DFT results

With r2SCAN+U, we obtain for Fe<sub>2</sub>O(BO<sub>3</sub>) warwickite [No. 14] a total magnetic moment per atom of 0.00 Bohr magnetons per atom. With HSE06 hybrid DFT, we obtain for Ca<sub>3</sub>SnSi<sub>2</sub>O<sub>9</sub> [No. 14] a total magnetic moment per atom of 0.00 Bohr magnetons per atom. With r2SCAN meta-GGA, we obtain for Mg<sub>2</sub>Ni<sub>4</sub>C [No. 141] a total magnetic moment per atom of 0.00 Bohr magnetons per atom. Calculations on ZnCoFe4O8 [F-43m] with r2SCAN+U yield a total magnetic moment per atom of 1.21 Bohr magnetons per atom. Experiment gives Co0.5Zn0.5Fe2O4 (alloy, Fd-3m) a saturation moment per atom of 0.8286 μB (nanostructure, 4 K, VSM to 10 T). Calculations on Bi<sub>2</sub>GeTe<sub>4</sub> [No. 166] with HSE06+D3 yield a total magnetic moment per atom of 0.00 Bohr magnetons per atom. With DFT (PBEsol), we obtain for NbCoGe [Pnma] a total magnetic moment per atom of 0.00 Bohr magnetons per atom. Calculations on NiAsO<sub>3</sub> [No. 148] with r2SCAN+U yield a total magnetic moment per atom of 0.00 Bohr magnetons per atom. Calculations on ytterbium(II) bromide [No. 61] with r2SCAN meta-GGA yield a total magnetic moment per atom of 0.00 Bohr magnetons per atom. Calculations on KCuPtSe<sub>5</sub> [No. 11] with r2SCAN+rVV10 yield a total magnetic moment per atom of 0.00 Bohr magnetons per atom. Calculations on Ba<sub>3</sub>SnO<sub>5</sub> [No. 140] with HSE06 hybrid DFT yield a total magnetic moment per atom of 0.00 Bohr magnetons per atom. With r2SCAN+rVV10, we obtain for Ti<sub>5</sub>As<sub>3</sub> [No. 62] a total magnetic moment per atom of 0.00 Bohr magnetons per atom. Calculations on Li32Ta31WO64 [Cm] with r2SCAN meta-GGA (remark: the magnetic order is undecided) yield a total magnetic moment per atom of 0.01 Bohr magnetons per atom.